Simulation summary

With GGA-PBEsol, we obtain for Ta3Ti2W3 [Immm, no. 71] (-1.6% [001] uniaxial strain) a cell volume per atom of 16.4 Å³ per atom.
With mBEEF, we obtain for AlBiS [Pnma, no. 62] (remark: doubtful: it includes the strain energy of another functional's geometry) a formation energy from the elements of -0.61 eV per atom.
Calculations on Ti6MoCu [Pmmm, no. 47] with GGA-PBEsol yield a cell volume per atom of 15.6 Å³ per atom.
With SOGGA, we obtain for Mn2CoPb [F-43m, no. 216] (remark: without LO-TO splitting) a top zone-centre optical mode of 244 1/cm.
With GGA-PBEsol, we obtain for MnFe3Se4 [P-42m] a formation energy from the elements of -0.22 eV per atom.
With LDA, we obtain for CdGe2ZnO4 [Cmmm, no. 65] a formation energy from the elements of -1.32 eV per atom.
With MS-PBEl, we obtain for Ag2TlNbO4 [I-42m, no. 121] an electron effective mass m* of 0.66 m_e.
Calculations on VIn2AlO6 [R3, no. 146] with HSE (remark: doubtful: it includes the strain energy of another functional's geometry) yield a formation energy from the elements of -2.29 eV per atom.
With WC, we obtain for Ca2MnO3 [Immm, no. 71] (+2.4% [010] uniaxial strain) a largest on-site spin moment of 4.509 μB.
With GGA-PBEsol, we obtain for SrIrNi [Imma, no. 74] a formation energy from the elements of -0.15 eV per atom.
With r²SCAN, we obtain for ScNiCr2O6 [R3, no. 146] (-3.6% axial strain along [11-20] at fixed cross-section) a ⟨d_NN⟩ of 1.915 Å, a distance from scandium to the closest atom in its first coordination shell of 1.995 Å and a distance from Sc to its farthest first-shell neighbor of 2.236 Å.
Calculations on Ge3Sn4 [P-3m1, no. 164] with GGA-PBEsol yield a crystal density of 6.773 g/cm^3, a ⟨d_NN⟩ of 2.852 Å, a cell parameter a of 4.115 Å, a lattice parameter c of 11.58 Å and a ⟨d⟩ from the Ge site to its 8 NNs of 3.037 Å.
Calculations on M-type lutetium tantalate ((001) in-plane biaxial strain of -1%) with HSE yield an electron effective mass m* of 1.43 m_e.
With AM05, we obtain for AgCu3Ga3 [I4mm, no. 107] (remark: doubtful: it includes the strain energy of another functional's geometry) a formation energy from the elements of -0.05 eV per atom.
With HSE, we obtain for SbNO [I212121] (-4.5% uniaxial strain along [001]) a calculated direct gap E_g,dir of 2.888 eV, a hole conductivity effective mass (directional harmonic mean) of 3.183 m_e, an E_strain of 2.484 meV/atom and an applied uniaxial stress (σ > 0 for tension) of -0.824 GPa.
With GGA-PBEsol, we obtain for TiHf2NbO8 [Cm, no. 8] (-1.2% [001] uniaxial strain) (remark: doubtful: the average over energy may be far from the value at the Fermi level itself, and can even change the other way) a density of states N(E) averaged over approximately E_F ± 0.4 eV of 0.579 states/eV per atom.
Calculations on CsPbInBr5Cl [P1] (at 3 GPa) with r²SCAN yield a cell volume per atom of 30.0 Å³ per atom.
Calculations on Mn5In2Al [I4/mmm, no. 139] with vdW-DF-cx (remark: doubtful: it includes the strain energy of another functional's geometry) yield a formation energy from the elements of 0.19 eV per atom.
Measurements on TiAu (Pm-3m) find a volume of 17.23 Å³/atom (diffraction). With SCAN, we obtain for B11 TiAu a cell volume per atom of 16.5 Å³ per atom.
With GGA-PBEsol, we obtain for CsRbCu2F6 [I422, no. 97] (at p = 2 GPa) a calculated E_g of 0.00 eV.
Measurements on C16H22O8 (P-1) find a volume of 9.77 Å³/atom (293 K, diffraction). With r2SCAN+D3(BJ), we obtain for C16H22O8 [P-1, no. 2] a cell volume per atom of 9.0 Å³ per atom.
With HSE, we obtain for Sc2TiNbGe2 [P-4m2, no. 115] a calculated E_g of 0.00 eV.
Experiment gives ZnS (F-43m) a volume of 20.51 Å³/atom (diffraction). With CHGNet 0.3.0 (machine-learned potential), we obtain for cubic zinc sulfide a cell volume per atom of 20.2 Å³ per atom.
Calculations on Al8Pb [I4/mmm] with GGA-PBEsol yield a cell volume per atom of 18.1 Å³ per atom.
With GGA-PBEsol, we obtain for UCo2Si2 [Fmmm, no. 69] ((001) in-plane biaxial strain of +1%) a cell volume per atom of 14.0 Å³ per atom.
With SevenNet-l3i5 (machine-learned potential), we obtain for NaLi2Ba3SbBi2 [Ima2, no. 46] a bulk elastic modulus of 27 GPa.
With r2SCAN+D3(BJ), we obtain for C6H4S4 [P2_1/c, no. 14] (at p = 4.5 GPa) (remark: without LO-TO splitting) a top zone-centre optical mode of 3259 1/cm.
Calculations on Y4Hf3Zr3O18 [Cm, no. 8] (at p = 2.5 GPa) with DD-r2SCANH yield a calculated direct gap E_g,dir of 5.332 eV.
Calculations on RuO4 (ruthenium tetroxide) [C2/c, no. 15] with GW (G₀W₀@r2SCAN) yield a calculated direct gap E_g,dir of 4.904 eV.
With rSCAN, we obtain for Sr2VPtO6 [Fm-3m, no. 225] a cell volume per atom of 12.1 Å³ per atom.
With B1WC, we obtain for Mg2Cd2ZnO5 [Cm, no. 8] a calculated direct gap E_g,dir of 2.174 eV.
Calculations on Mn2Ga3 [P-3m1, no. 164] (spin polarisation off) with BEEF-vdW (remark: doubtful: it includes the strain energy of another functional's geometry) yield an energy difference ΔE with respect to the ferromagnetically initialised state of 271.7 meV per Mn atom.